DFT results

Within r2SCAN, Cd1 Mg2 S4 Zn1 (P-4m2) is found to have a ρ_calc of 3.270 g/cm³, an average nearest-neighbor distance of 2.425 Å, an a-axis length of 3.987 Å, a cell parameter along the c axis of 11.33 Å and a mean distance d_avg of the 4 nearest atoms from the S site of 2.447 Å.
Within r2SCAN, Pd1 Pt1 Ti6 (Pm-3) ((110) in-plane biaxial strain of +2.25%) is found to have a ρ_calc of 7.528 g/cm³, an average nearest-neighbor distance of 2.567 Å, a shortest bond length from Pt to its first coordination sphere of 2.726 Å, a maximum first-shell bond length around platinum of 2.886 Å and a strain along the (110) plane normal of -2.515 %.
Within r2SCAN, MgAgInSn (P3m1) is found to have a ρ_calc of 6.202 g/cm³, an average nearest-neighbor distance of 2.771 Å, an a-axis length of 4.546 Å, a cell parameter along the c axis of 5.471 Å and a mean distance d_avg of the 8 nearest atoms from the Ag site of 2.810 Å.
Within r2SCAN, CsCl-type RhIn ((001) in-plane biaxial strain of -3%) is found to have a ρ_calc of 11.05 g/cm³, an average nearest-neighbor distance of 2.775 Å, a shortest bond length from Rh to its first coordination sphere of 2.775 Å, a maximum first-shell bond length around rhodium of 2.775 Å and a strain along the (001) plane normal of 5.749 %.
Within r2SCAN, Cd4 S1 Te3 (C2/m) is found to have a ρ_calc of 6.831 g/cm³, an average nearest-neighbor distance of 2.856 Å, an a-axis length of 14.00 Å, a unit cell dimension b of 4.177 Å, a cell parameter along the c axis of 7.304 Å and a β (conventional cell) of 100.3 °.
Within r2SCAN, TiMo3 (Fm-3m) is found to have a ρ_calc of 8.929 g/cm³, an average nearest-neighbor distance of 2.727 Å, an a-axis length of 6.297 Å and a mean distance d_avg of the 8 nearest atoms from the Mo site of 2.727 Å.
LiBiF6 (lithium hexafluorobismuthate) (P312) was studied in PBEsol, where its ρ_calc equals 5.129 g/cm³, its average nearest-neighbor distance equals 2.022 Å, its a-axis length equals 5.057 Å and its cell parameter along the c axis equals 4.822 Å.
Within r2SCAN, I1 Na1 O6 Pt1 (P312) is found to have a ρ_calc of 6.212 g/cm³, an average nearest-neighbor distance of 1.976 Å, an a-axis length of 5.168 Å, a cell parameter along the c axis of 5.096 Å and a mean distance d_avg of the 6 nearest atoms from the Na site of 2.402 Å.
stannite copper zinc silicon selenide was studied in r2SCAN, where its ρ_calc equals 5.273 g/cm³, its average nearest-neighbor distance equals 2.353 Å, its a-axis length equals 5.522 Å, its cell parameter along the c axis equals 11.08 Å and its mean distance d_avg of the 4 nearest atoms from the Si site equals 2.311 Å. As measured, Cu2ZnSiSe4 (orthorhombic wurtz-stannite, Pmn21) has a density of 5.25 g/cm³ (calculated from X-ray cell).
Zr2TeSe6 (C2/m) was studied in PBEsol, where its ρ_calc equals 5.639 g/cm³, its average nearest-neighbor distance equals 2.688 Å, its a-axis length equals 13.86 Å, its unit cell dimension b equals 3.793 Å, its cell parameter along the c axis equals 9.044 Å and its β (conventional cell) equals 103.9 °.
Within r2SCAN+D3(BJ), Al2 Hf1 N2 (R-3m) is found to have a ρ_calc of 7.705 g/cm³, an average nearest-neighbor distance of 2.042 Å, an a-axis length of 2.966 Å, a cell parameter along the c axis of 22.10 Å and a mean distance d_avg of the 3 nearest atoms from the Al site of 1.972 Å.
Within r2SCAN, Mg2 Sn1 Te4 Tl2 (C2/m) is found to have a ρ_calc of 5.891 g/cm³, an average nearest-neighbor distance of 2.988 Å, an a-axis length of 16.91 Å, a unit cell dimension b of 4.538 Å, a cell parameter along the c axis of 8.459 Å and a β (conventional cell) of 109.4 °.
Ag1 Cu4 Sr1 (R3m) was studied in r2SCAN, where its ρ_calc equals 7.306 g/cm³, its average nearest-neighbor distance equals 2.616 Å, its a-axis length equals 4.984 Å, its cell parameter along the c axis equals 14.25 Å, its average bond length from Ag to its 6 closest atoms equals 2.778 Å and its average bond length from Cu to its 6 closest atoms equals 2.581 Å.
Within PBEsol, Au2S (P21/m) is found to have a ρ_calc of 11.46 g/cm³, an average nearest-neighbor distance of 2.355 Å, an a-axis length of 4.348 Å, a unit cell dimension b of 7.306 Å, a cell parameter along the c axis of 4.366 Å and a β (conventional cell) of 117.1 °. Experiment gives Au2S (cubic, Pn-3m) a density of 11 g/cm³ (298 K).
Within r2SCAN, full-Heusler MnCo2Si ((001) in-plane biaxial strain of -1%) is found to have a ρ_calc of 7.735 g/cm³, an average nearest-neighbor distance of 2.411 Å, a shortest bond length from Mn to its first coordination sphere of 2.411 Å, a maximum first-shell bond length around manganese of 2.411 Å and a strain along the (001) plane normal of 1.080 %.
Mo1 S1 Se1 (P21/m) was studied in r2SCAN+rVV10, where its ρ_calc equals 5.812 g/cm³, its average nearest-neighbor distance equals 2.449 Å, its a-axis length equals 5.905 Å, its unit cell dimension b equals 3.229 Å, its cell parameter along the c axis equals 6.203 Å and its β (conventional cell) equals 90.47 °.
Within r2SCAN, B2 Ga5 In1 P8 (R3m) is found to have a ρ_calc of 4.058 g/cm³, an average nearest-neighbor distance of 2.227 Å, an a-axis length of 3.742 Å, a cell parameter along the c axis of 74.19 Å and an average distance from the P site to the atoms in its nearest-neighbour shell of 2.301 Å.
C1 Hf3 N3 Ta1 (P3m1) was studied in r2SCAN, where its ρ_calc equals 13.86 g/cm³, its average nearest-neighbor distance equals 2.225 Å, its a-axis length equals 3.121 Å, its cell parameter along the c axis equals 10.94 Å and its mean distance d_avg of the 6 nearest atoms from the Ta site equals 2.222 Å.
Within r2SCAN, stannite-type copper zinc silicon sulfide is found to have a ρ_calc of 4.046 g/cm³, an average nearest-neighbor distance of 2.210 Å, an a-axis length of 5.225 Å, a cell parameter along the c axis of 10.48 Å and a mean distance d_avg of the 4 nearest atoms from the Si site of 2.152 Å. As measured, Cu2ZnSiS4 (orthorhombic wurtz-stannite, Pmn21) has a density of 3.94 g/cm³ (observed).
Within HSE06, Na1 O4 Rb1 Se1 (I-4) is found to have a ρ_calc of 2.691 g/cm³, an average nearest-neighbor distance of 1.915 Å, an a-axis length of 6.057 Å, a cell parameter along the c axis of 8.460 Å and a mean distance d_avg of the 4 nearest atoms from the Rb site of 2.897 Å.
Fe1 Ni1 Se2 (P-4m2) was studied in rVV10 (remark: not the ground state), where its ρ_calc equals 6.002 g/cm³, its average nearest-neighbor distance equals 2.375 Å, its a-axis length equals 3.696 Å, its cell parameter along the c axis equals 5.520 Å and its mean distance d_avg of the 8 nearest atoms from the Ni site equals 2.494 Å.
Ag1 Sc1 Te2 (R3m) was studied in PBEsol, where its ρ_calc equals 6.019 g/cm³, its average nearest-neighbor distance equals 2.765 Å, its a-axis length equals 4.207 Å, its cell parameter along the c axis equals 22.03 Å and its mean distance d_avg of the 5 nearest atoms from the Ag site equals 2.842 Å.
Cd3 S1 Se4 Sn2 (R3m) was studied in PBEsol, where its ρ_calc equals 6.568 g/cm³, its average nearest-neighbor distance equals 2.825 Å, its a-axis length equals 4.057 Å, its cell parameter along the c axis equals 49.08 Å and its mean distance d_avg of the 6 nearest atoms from the Cd site equals 2.813 Å.
Within r2SCAN, Au4 Mn1 Ti1 (Cmmm) is found to have a ρ_calc of 14.63 g/cm³, an average nearest-neighbor distance of 2.785 Å, an average bond length from Mn to its 10 closest atoms of 2.820 Å and an average bond length from Ti to its 10 closest atoms of 2.816 Å.
Fe2 La2 Ru1 Si6 Y1 (C2/m) was studied in r2SCAN, where its ρ_calc equals 5.762 g/cm³, its average nearest-neighbor distance equals 2.508 Å, its a-axis length equals 6.895 Å, its unit cell dimension b equals 11.86 Å, its cell parameter along the c axis equals 5.737 Å and its β (conventional cell) equals 113.2 °.
Within r2SCAN+rVV10, 1T-nickel ditelluride is found to have a ρ_calc of 7.671 g/cm³, an average nearest-neighbor distance of 2.574 Å, an a-axis length of 3.845 Å, a cell parameter along the c axis of 5.307 Å and a mean distance d_avg of the 3 nearest atoms from the Te site of 2.574 Å. Experimentally, it has a density of 7.575 g/cm³ (melonite, X-ray density) and a = 3.869, c = 5.308 Å (melonite, cadmium iodide type).
Within r2SCAN, Ba1 Br1 O6 Rb1 Sr1 (R3m) is found to have a ρ_calc of 4.706 g/cm³, an average nearest-neighbor distance of 2.059 Å, an a-axis length of 5.903 Å and a cell parameter along the c axis of 17.06 Å.
Hg1 K2 Se1 (Fm-3m) was studied in HSE06, where its ρ_calc equals 4.582 g/cm³, its average nearest-neighbor distance equals 3.479 Å, its a-axis length equals 8.034 Å and its mean distance d_avg of the 8 nearest atoms from the K site equals 3.479 Å.
orthorhombic strontium plumbate was studied in r2SCAN, where its ρ_calc equals 7.714 g/cm³, its average nearest-neighbor distance equals 2.241 Å, its a-axis length equals 6.013 Å, its unit cell dimension b equals 8.356 Å, its cell parameter along the c axis equals 5.875 Å and its average bond length from Pb to its 6 closest atoms equals 2.179 Å. When it is measured, the density is 7.828 g/cm³ (perovskite, from unit-cell volume) and a = 5.964, b = 8.32, c = 5.86 Å (diffraction, on the paper's own axes).
Ta2Al (I4/mmm) was studied in r2SCAN, where its ρ_calc equals 12.44 g/cm³, its average nearest-neighbor distance equals 2.827 Å, its a-axis length equals 3.421 Å, its cell parameter along the c axis equals 8.870 Å and its mean distance d_avg of the 10 nearest atoms from the Al site equals 2.862 Å. Measurements on Ta2Al (P42/mnm) find a density of 12.774 g/cm³ (X-ray).
Within r2SCAN, Al1 Ga4 N5 (I-4) is found to have a ρ_calc of 5.585 g/cm³, an average nearest-neighbor distance of 1.916 Å, an a-axis length of 7.070 Å, a cell parameter along the c axis of 4.472 Å and a mean distance d_avg of the 4 nearest atoms from the N site of 1.937 Å.
Al1 Nb1 O6 Pb2 (Fm-3m) was studied in HSE06, where its ρ_calc equals 8.732 g/cm³, its average nearest-neighbor distance equals 2.103 Å, its a-axis length equals 7.827 Å and its average bond length from Pb to its 12 closest atoms equals 2.767 Å.